DFT results

stishovite (SiO2) (P42/mnm) (at 9 GPa) was studied in CHGNet 0.3.0 (machine-learned potential), where its ΔH relative to P3121 equals -38.12 meV per atom.
Within PET-MAD-S 1.6 (machine-learned potential), Ge₅Si (Imm2, #44) (-3% uniaxial strain along [100], other dimensions held) is found to have a strain energy Es of 8.623 meV per atom and a longitudinal stress in uniaxial tension (+) or compression (−) of -4.258 GPa.
Within PBE+U, NaCoIrO4 (P4122) is found to have a maximum local spin moment of 2.620 μ_B.
Within DFT-PBE, a two-dimensional crystal of MoTaTe₄ is found to have a DOS within ~0.2 eV of EF of 0.327 states/eV per atom.
GeBiSbS₄ (R3m, #160) was studied in rev-vdW-DF2, where its cell length a equals 3.910 Å, its lattice constant c equals 37.95 Å, its D_calc equals 5.272 g/cm^3 and its average distance from each atom to its closest neighbor equals 2.682 Å.
SnSi3O8 (C2) (at 9 GPa) was studied in DFT-PBEsol, where its cell length a equals 6.410 Å, its cell parameter along the b axis equals 6.244 Å, its lattice constant c equals 6.751 Å, its D_calc equals 4.068 g/cm^3 and its average distance from each atom to its closest neighbor equals 1.651 Å.
Within DFT (LDA), Ru₄Nb₂TaTi (Amm2, #38) is found to have a DOS within ~0.2 eV of EF of 0.970 states/eV per atom.
Within HSE06@PBE, B20 OsSi is found to have a calculated lowest direct bandgap of 1.118 eV. Measurements on OsSi (P213) find a band gap of 0.34 eV (direct).
Within MACE-MPA-0 (machine-learned potential), Sn₂Ag₃Pd₃ (Pmm2, #25) is found to have a bulk modulus B of 91 GPa.
YScTa2Ga4As4 (C222) (-1% uniaxial strain along [100]) was studied in DFT-PBE, where its DOS within ~0.4 eV of EF equals 0.421 states/eV per atom.
In₆P₅As (C222, #21) (-2.4% biaxial strain in the (001) plane) was studied in GFN1-xTB (tight binding), where its strain energy Es equals 7.176 meV per atom and its direction-averaged in-plane stress σip (positive for tension) equals -1.819 GPa.
hexagonal close-packed Al (started as hcp) was studied in EAM (force field), where its V/N equals 16.8 Å^3/atom. In the lab, Al (Fm-3m) shows a volume of 16.41 Å³/atom (diffraction).
Within DFT-PBE, ordered AlP₀.₅As₀.₅ (P3m1, #156) is found to have a D_calc of 2.994 g/cm^3, an average distance from each atom to its closest neighbor of 2.412 Å, a cell length a of 3.964 Å, a lattice constant c of 6.514 Å and an average Al-site bond length (4 nearest neighbors) of 2.433 Å.
Within DFT-PBE, KGe₃P₃ (Pmc2₁, #26) is found to have a V/N of 26.5 Å^3/atom.
Co2Ni2Cu (R3m) was studied in PET-OMat-S (machine-learned potential) (remark: without LO-TO splitting), where its highest-frequency Γ mode without LO–TO splitting equals 277 cm⁻¹.
Within PET-OMat-S (machine-learned potential), ordered Cd₀.₇₅Zn₀.₂₅S (Cmmm, #65) is found to have a V/N of 20.3 Å^3/atom.
Within DFT (LDA), ordered AlAs₀.₅Sb₀.₅ (P4/mmm, #123) (remark: without LO-TO splitting) is found to have a highest-frequency Γ mode without LO–TO splitting of 273 cm⁻¹.
Within GFN1-xTB (tight binding), TiN (+1.5% biaxial strain in the (110) plane) is found to have a softest optical mode frequency at q = 0 (negative if unstable) of 245.6 cm⁻¹.
Al₂TiTa (I4/mmm, #139) was studied in DFT-PBEsol, where its V/N equals 16.0 Å^3/atom.
Within SevenNet-l3i5 (machine-learned potential), Ta₄N₅ (I4/m, #87) (-1% biaxial strain in the (110) plane) is found to have a strain energy Es of 3.720 meV per atom and a direction-averaged in-plane stress σip (positive for tension) of -5.308 GPa.
Within DFT (LDA), PbBr₂ (P3̄m1, #164) is found to have a total energy with respect to the R3̄m structure (form 1) of -1.51 meV per atom.
ordered Mg₀.₅Cd₀.₂₅Zn₀.₂₅O (P4/mmm, #123) was studied in DFT-PBEsol, where its V/N equals 10.7 Å^3/atom.
KH₂PO₃S (Cm, #8) (-0.5% biaxial strain in the (010) plane) was studied in DFT-PBEsol, where its hole eff. mass (directional harmonic avg.) equals 6.721 mₑ, its strain energy Es equals 0.204 meV per atom and its direction-averaged in-plane stress σip (positive for tension) equals -0.211 GPa.
Within DFT-r2SCAN, ordered K₀.₅Rb₁.₅NiO₂ (Amm2, #38) (+1.2% biaxial strain in the (001) plane) (remark: doubtful: it includes the strain energy of another functional's geometry) is found to have a strain energy Es of 4.508 meV per atom.